Calculations on trigonal Ti3S3Se2Te (space group P3m1, trigonal) with r2SCAN+rVV10 yield a bulk modulus of 37 GPa. With PET-OMat-S (machine-learned potential), we obtain for tetragonal In2CdGeN4 (space group I-42m, tetragonal) a bulk modulus of 128 GPa. With PBEsol, we obtain for rhombohedral Al5InN4P2 (space group R3, rhombohedral) a bulk modulus of 112 GPa. With EAM (force field), we obtain for monoclinic AlPt2Co2 (space group C2/m, monoclinic) a bulk modulus of 207 GPa. Calculations on Cd3Zn2STe4 (space group Imm2) with PBEsol yield a bulk modulus of 48 GPa. Calculations on LiAlTe2 (space group P-3m1) with PET-OMAD-S (machine-learned potential) yield a bulk modulus of 44 GPa. With PBEsol, we obtain for tetragonal Ag2Au4YLa5 (space group I4mm, tetragonal) a bulk modulus of 71 GPa. Calculations on K2PdCl4 (space group P4/mmm) with PBEsol yield a bulk modulus of 14 GPa. Calculations on FeRu3Cu2Al6 (space group I4mm) with PET-OMat-S (machine-learned potential) yield a bulk modulus of 158 GPa. With PBEsol, we obtain for tetragonal Pt4Se3S (space group I-42m, tetragonal) a bulk modulus of 125 GPa. With PBEsol, we obtain for cubic AuNa2Cl (space group Fm-3m, cubic) a bulk modulus of 26 GPa. With PBEsol, we obtain for TiCoIrAl (space group Pmmm) a bulk modulus of 214 GPa. Calculations on tetragonal Zn2Hg5S7 (space group I-4m2, tetragonal) with PBEsol yield a bulk modulus of 65 GPa. Calculations on tetragonal RuTi2Zr (space group P4mm, tetragonal) with HSE06 yield a bulk modulus of 148 GPa. With PBEsol, we obtain for cubic ZnBa2TeO6 (space group Fm-3m, cubic) a bulk modulus of 132 GPa. As measured, ZnBa2TeO6 (12-layer polytype, R-3m) has a bulk modulus of 108 GPa (powder, synchrotron X-ray diffraction in a diamond anvil cell with neon). With rigid-ion Morse (force field), we obtain for cubic Ca3GeO5 (space group P-43m, cubic) a bulk modulus of 93 GPa. Calculations on Ag2InGaO4 (space group Pnnm) with PET-MAD-S 1.6+D3(BJ) (machine-learned potential) yield a bulk modulus of 136 GPa. Calculations on tetragonal AlGa2P2As (space group I-4m2, tetragonal) with WC yield a bulk modulus of 77 GPa. With PBEsol, we obtain for cubic Zr4PN3 (space group Pm-3m, cubic) a bulk modulus of 216 GPa. Calculations on IrNiCuAl (space group F-43m) with HISS yield a bulk modulus of 219 GPa. Calculations on rhombohedral Ga2In3N5 (space group R3m, rhombohedral) with PET-OMAD-S (machine-learned potential) yield a bulk modulus of 145 GPa. Calculations on Mn2Al2Ge (space group P-3m1) with PBEsol yield a bulk modulus of 128 GPa. With r2SCAN, we obtain for tetragonal V2LuYO8 (space group I-4, tetragonal) a bulk modulus of 161 GPa. With PET-OMat-S (machine-learned potential), we obtain for tetragonal Ni2PdRuSi8 (space group P4/mmm, tetragonal) a bulk modulus of 147 GPa.